{"compound": "tetragonal CoNiAg", "space_group": "I4mm, No. 107", "method": "GGA-PBEsol", "E_f [eV atom⁻¹]": 0.24}
{"compound": "tetragonal Y2Pd2O5", "space_group": "P42/m, No. 84", "method": "GGA-PBEsol", "mean atomic volume [Å³ per atom]": 12.2}
{"compound": "orthorhombic ZrSc2Pt3Pd3In3", "space_group": "Imm2, No. 44", "system": "-1% biaxial strain in the (100) plane", "method": "PET-MAD-S 1.6 (machine-learned potential)", "mean atomic volume [Å³ per atom]": 17.4}
{"compound": "GeTe", "space_group": "P63/mmc", "measured": "GeTe (R3m): Poisson's ratio 0.27 (resonant ultrasound spectroscopy at room temperature), longitudinal speed of sound 3.3 km/s (polycrystal, resonant ultrasound spectroscopy), transverse speed of sound 1.74 km/s (polycrystal, 300 K, resonant ultrasound)", "method": "GGA-PBEsol", "elastic constant C13 [GPa]": 44.44, "elastic constant C33 [GPa]": 94.16, "elastic constant C44 [GPa]": 47.56, "Poisson's ratio (Voigt–Reuss–Hill average)": 0.280, "polycrystalline P-wave velocity [km/s]": 3.728, "transverse acoustic velocity vT in polycrystalline form [km/s]": 2.062}
{"compound": "MgHgZnTe3", "space_group": "Pmm2", "method": "r²SCAN", "E_f [eV atom⁻¹]": -0.59}
{"compound": "trigonal Bi2STeBr2", "space_group": "P3m1, No. 156", "method": "DFT-LDA", "E_f [eV atom⁻¹]": -0.64}
{"compound": "orthorhombic ordered In0.75Al0.25As", "space_group": "Pmm2, No. 25", "method": "r²SCAN", "Γ-point frequency of the computational cell's topmost phonon branch [cm^-1]": 344.1}
{"compound": "rhombohedral Re4S4Te3Se", "space_group": "R3m, No. 160", "system": "+0.5% biaxial strain in the (0001) plane", "method": "HSE", "theoretical direct gap Eg,dir [eV]": 1.047, "energy relative to the unstrained structure [meV/atom]": 0.527, "direction-averaged in-plane stress σip (positive for tension) [GPa]": 0.953}
{"compound": "wurtzite zinc telluride", "measured": "ZnTe (cubic, F-43m): thermal conductivity 0.18 W/(cm K) (300 K)", "method": "PET-MAD-S 1.6+D3(BJ) (machine-learned potential)", "average κL at room temperature [W/m-K]": 27.88, "lattice thermal conductivity perpendicular to the c axis at room temperature [W/m-K]": 27.30, "κL along the c axis at room temperature [W/m-K]": 29.02, "directionally averaged lattice thermal conductivity at room temperature without isotope scattering [W/m-K]": 29.19}
{"compound": "Cs4ZnSb2", "space_group": "R-3m", "system": "on the lattice of Fr4ZnSb2", "method": "B1WC", "theoretical VBM–CBM gap [eV]": 1.64}
{"compound": "orthorhombic Ba4AsBr2Cl3", "space_group": "Imm2, No. 44", "method": "PET-OMat-S (machine-learned potential)", "polycrystalline shear modulus in the Voigt-Reuss-Hill approximation [GPa]": 8.88, "E_VRH [GPa]": 22.82, "Γ-point frequency of the computational cell's topmost phonon branch [cm^-1]": 157.8, "Ba4AsBr5–Ba4AsCl5 mixing energy (Immm endmembers as reference) [meV/atom]": 6.774, "Poisson's ratio (Voigt–Reuss–Hill average)": 0.286, "polycrystalline P-wave velocity [km/s]": 2.816}
{"compound": "orthorhombic TiNbGaAl", "space_group": "Pmmm, No. 47", "system": "+2% biaxial strain in the (100) plane, other dimensions held", "method": "r²SCAN", "⟨dNN⟩ [Å]": 2.828, "shortest Al nearest-neighbour distance [Å]": 2.828, "first-shell Al bond distance (max.) [Å]": 2.918}
{"compound": "BiGaF6", "space_group": "R-3", "system": "+1% biaxial strain in the (11-20) plane", "method": "GLLB-SC", "theoretical VBM–CBM gap [eV]": 7.50}
{"compound": "tetragonal TiMo2Ru3", "space_group": "P4/mmm, No. 123", "method": "RPA@r2SCAN", "E_f [eV atom⁻¹]": -0.12}
{"compound": "cubic LiYAuAl", "space_group": "F-43m, No. 216", "method": "MS-B86bl", "remark": "doubtful: the gap is so narrow that the bands may be inverted", "hole eff. mass (directional harmonic avg.) [mₑ]": 0.321}
{"compound": "cubic Sr2HfAlO6", "space_group": "Fm-3m, No. 225", "method": "DFT-LDA", "mean atomic volume [Å³ per atom]": 11.8}
{"compound": "Zn2Si2P3Sb", "space_group": "C2", "method": "SevenNet-l3i5 (machine-learned potential)", "mean atomic volume [Å³ per atom]": 21.3}
{"compound": "Au2CdGeSe2S2", "space_group": "P1", "method": "GGA-PBEsol", "lowest q = 0 optical phonon frequency ν_opt (minus sign if imaginary) [cm^-1]": 44.21}
{"compound": "monoclinic NiW3B4", "space_group": "Cm, No. 8", "system": "+1.8% shear strain between [100] and [010]", "method": "MGGAC", "density of states within about 0.2 eV of the Fermi energy [states/eV per atom]": 0.326}
{"compound": "Ca2Rh3In", "space_group": "R-3m", "method": "r²SCAN", "density of states within about 0.2 eV of the Fermi energy [states/eV per atom]": 0.585}
{"compound": "tetragonal AgHg2BSe4", "space_group": "I-4, No. 82", "method": "GGA-PBEsol", "polycrystalline shear modulus in the Voigt-Reuss-Hill approximation [GPa]": 18.47, "E_VRH [GPa]": 50.52, "elastic constant C11 [GPa]": 80.47, "elastic constant C12 [GPa]": 55.06, "elastic constant C13 [GPa]": 55.47, "elastic constant C33 [GPa]": 78.34}
{"compound": "MgSbTe2Br", "space_group": "C2/m", "method": "PET-OMat-S (machine-learned potential)", "mean atomic volume [Å³ per atom]": 33.0}
{"compound": "triclinic As4S3O", "space_group": "P1, No. 1", "system": "+3% biaxial strain in the (001) plane", "method": "DFT-LDA", "mean atomic volume [Å³ per atom]": 20.6}
{"compound": "hexagonal Pt2B", "space_group": "P63/mmc, No. 194", "system": "+2.25% biaxial strain in the (0001) plane", "method": "OFR2", "mean atomic volume [Å³ per atom]": 13.0}